DFT results

Q: What does GFN1-xTB (tight binding) give for a sheet of WMoSe4 (+1.2% uniaxial strain in its plane, at right angles to a shortest lattice vector)?
A: The calculated bandgap is 1.58 eV.

Task: estimate the RPBE+SOC result for Pu2C3-type Y2C3 (ε_biax = +2.25% in the (001) plane).
Answer: calculated bandgap 0.00 eV
Experimentally, unstrained Y2C3 (I-43d) has a band gap of 0 eV (a metal, no gap).